DFT results

BaCdSr2Te4 (space group P2/m, no. 10)
functional: DFT-PBEsol
atomic volume: 35.7 Å³ per atom

Cd3HgS2Se2 (space group R3m, no. 160), +1.6% (11-20) biaxial strain
functional: DFT-PBEsol
atomic volume: 27.1 Å³ per atom

Sr2CaGa2P4 (space group P1)
functional: PET-MAD-S 1.6 (machine-learned potential)
atomic volume: 24.0 Å³ per atom

LuN2 (space group Fm-3m, no. 225)
functional: rMS-RPBEl
atomic volume: 13.0 Å³ per atom

Ga4InN2P2Sb (space group Cm, no. 8), at 2.5 GPa
functional: PET-OMAD-S (machine-learned potential)
atomic volume: 17.8 Å³ per atom

C6H5N3OS (space group P21), at 2 GPa
functional: PET-MAD-S 1.6+D3(BJ) (machine-learned potential)
atomic volume: 9.2 Å³ per atom
measured: C6H5N3OS (P21) at ambient pressure: volume 10.86 Å³/atom (diffraction)

Bi2P2ScTi3 (space group P-3m1, no. 164), 2% unlike-species pairs, P3m1 ordering
functional: PET-OMAD-S (machine-learned potential)
atomic volume: 19.0 Å³ per atom

CrN7Ti5Zr (space group R3m, no. 160)
functional: SevenNet-l3i5 (machine-learned potential)
atomic volume: 9.8 Å³ per atom

As4Ga3In3Sb2 (space group P3m1, no. 156)
functional: vdW-DF2
atomic volume: 31.8 Å³ per atom

AlAs2B4N3 (space group R3m, no. 160)
functional: DFT-PBEsol
atomic volume: 9.9 Å³ per atom

Cr2Ge2Sc (space group I4/mmm, no. 139), -0.5% (001) biaxial strain
functional: DFT-HSE06
atomic volume: 17.3 Å³ per atom

C2NbV2 (space group R-3m, no. 166)
functional: BEEF-vdW
atomic volume: 11.2 Å³ per atom

CoFeMn (space group Pnma, no. 62)
functional: DFT-r2SCAN
atomic volume: 10.0 Å³ per atom

GeRh2Ti (space group Fm-3m, no. 225)
functional: DFT-PBEsol
atomic volume: 14.1 Å³ per atom

Ge4Ni3Pt3 (space group Cm, no. 8), at 10 GPa
functional: DFT-PBEsol
atomic volume: 13.7 Å³ per atom

BaLaNiO6Sb (space group Cm, no. 8)
functional: DFT-PBEsol
atomic volume: 12.9 Å³ per atom